DFT results

Calculations on HfOCl2 (R3m) (pressurized to 0.5 GPa) with DFT (LDA) yield a calculated band gap of 2.62 eV. With DFT (LDA), we obtain for InGaN2 (R3m) a calculated band gap of 0.28 eV. In the lab, In0.5Ga0.5N (alloy, wurtzite, P63mc) shows a band gap of 1.75 eV (film, 295 K, optical absorption).